Simulation summary

formula & symmetry & system & method & result & measured \\
\hline
Al$_3$P$_5$Sb$_2$ & I$\bar{4}$m2 & at 3 GPa & PET-OMat-S (machine-learned potential) & average volume per atom 22.9 Å³/atom & - \\
SiC & I212121 & at 20 GPa & GGA-PBEsol & average volume per atom 9.9 Å³/atom & SiC (R3m) at ambient pressure: volume = 10.33 Å³/atom (diffraction) \\
Al$_2$BiSb & I$\bar{4}$2d & - & TASK & computed minimum vertical band gap 1.853 eV & - \\
IrLiTe$_2$ & R$\bar{3}$m & - & r²SCAN & CBM effective mass 0.47 m0 & - \\